boron antimonide (BSb) (P63/mmc, hexagonal) was studied in rev-vdW-DF2, where its volume equals 23.0 Å³/atom.
AgSbS2 (R-3) was studied in PET-MAD-S 1.6 (machine-learned potential) (remark: without LO-TO splitting), where its highest optical phonon frequency at Γ equals 341 cm⁻¹.
TiWCu6 (Pmm2, orthorhombic) was studied in EAM (force field), where its bulk modulus B equals 100 GPa.
WC-type niobium mononitride (P-6m2, hexagonal) was studied in PET-OMAD-S (machine-learned potential), where its elastic modulus C44 equals 184.8 GPa.
MgTaReZn (F-43m, cubic) was studied in DFT-PBEsol, where its volume equals 15.7 Å³/atom.
SnGeS2 (Pmc21, orthorhombic) was studied in GW (G0W0 from PBE), where its calculated energy band gap equals 1.17 eV.
Within DFT-PBEsol, TaVO4 (Cmmm, orthorhombic) is found to have a density of electronic states g(E) within roughly 0.2 eV on either side of the Fermi level of 0.551 states/eV per atom, a spin polarisation of the electronic states near the Fermi level of 88.32 % and a max. atomic spin moment ms of 1.672 μB.
Within PET-OMAD-S (machine-learned potential), ZrTa4C5 (R-3m, rhombohedral) is found to have a lowest optical phonon frequency at Γ (imaginary shown as negative) of 77.82 cm⁻¹.
A 2D form of tin monoselenide (SnSe) (+0.75% biaxial strain in its plane) was studied in MACE-MPA-0 (machine-learned potential) (remark: without LO-TO splitting), where its highest optical phonon frequency at Γ equals 185 cm⁻¹.
Al4As3Sb (Cm) was studied in PBEsol+D3, where its harmonic mean of the directional hole effective masses equals 0.208 m₀.
AuPd4 (R-3m, rhombohedral) was studied in EAM (force field), where its lowest optical phonon frequency at Γ (imaginary shown as negative) equals 42.03 cm⁻¹.
CdI2-type magnesium bromide was studied in PBE+D3(BJ) (remark: without LO-TO splitting), where its highest optical phonon frequency at Γ equals 303 cm⁻¹.
Within DFT-PBE, Zr3Sn3N8 (R3, rhombohedral) is found to have a crystallographic density Dx of 5.542 g cm⁻³, an average nearest-neighbour interatomic distance of 2.070 angstrom, a lattice constant a of 10.77 angstrom, a cell parameter along the c axis of 6.644 angstrom and an average distance from the Sn site to its 4 nearest neighbors of 2.080 angstrom.
Within DFT-PBEsol, TaZrSi2 (R-3m) (+2% biaxial strain in the (0001) plane, other dimensions held) is found to have an average nearest-neighbour interatomic distance of 2.618 angstrom, a d_min(Zr–first shell) of 2.695 angstrom and a largest Zr–ligand distance in the first coordination shell of 2.695 angstrom.
Within DFT-PBEsol, indium(I) iodide (InI) (F-43m, cubic) is found to have a volume of 57.0 Å³/atom. As measured, InI (Cmcm) has a volume of 37.20 Å³/atom (diffraction).
TiRu3O8 (Immm, orthorhombic) (+0.8% biaxial strain in the (001) plane) was studied in PBE+D2, where its calculated energy band gap equals 0.00 eV.